Cr4AlN3 (space group P63/mmc), on the lattice of Ti4AlN3 / r2SCAN+rVV10 / calculated band gap: 0.00 eV
Pt₄GeTe₅ (space group R3̄m, no. 166) / HISS / calculated band gap: 0.00 eV
Mg₄GaSn₅ intermetallic (space group P4/mmm, no. 123), +3% [110] uniaxial strain / r2SCAN+rVV10 / calculated band gap: 0.00 eV
Rb2MgMnF6 (space group P4/mmm), +0.5% biaxial strain in the (001) plane / HSE06 (remark: not the ground state) / calculated band gap: 5.11 eV
Hf₃Ti₂Se₇Te₃ (space group P3m1, no. 156) / vdW-DF2 / calculated band gap: 0.00 eV
Cu2Ag7 (space group P-31m), at 6 GPa / optB86b-vdW / calculated band gap: 0.00 eV
In₃Ga₃PAs₅ (space group R3, no. 146), under uniaxial strain of +1% in the [0001] direction, other dimensions fixed / r2SCAN0 / calculated band gap: 1.35 eV
Ta₂Mo₅Co intermetallic (space group Pmmm, no. 47), with the lattice vectors of W₂Mo₅Co / HISS / calculated band gap: 0.00 eV
ZrRhGa (space group Pnma) / vdW-DF-cx / calculated band gap: 0.00 eV
chalcopyrite MgSiP2 (space group I-42d), -1.5% uniaxial strain along [110] / GW (G₀W₀@r2SCAN) / calculated band gap: 2.26 eV [expt.: unstrained MgSiP2 (chalcopyrite, I-42d): band gap 2.34 eV (UV-vis-NIR transmittance)]
NiAg6Al (space group P4/mmm) / mBEEF / calculated band gap: 0.00 eV
MnC₄N₆ (space group P4₂/mnm, no. 136) / PBEsol (remark: not the ground state) / calculated band gap: 1.14 eV
RuPt2AgCu4 (space group R-3m), +1.5% biaxial strain in the (11-20) plane, other dimensions held / PBEsol / calculated band gap: 0.00 eV
SmLa₂O₄Cl (space group P4/mmm, no. 123) / HSE12s / calculated band gap: 0.00 eV
C₂H₂N₂S₂ (space group Pbca, no. 61), pressurized to 1.5 GPa / HSE06+D3(BJ) / calculated band gap: 3.75 eV
HgGe₂SnSe₄ (space group Cmmm, no. 65) / PBEsol / calculated band gap: 0.00 eV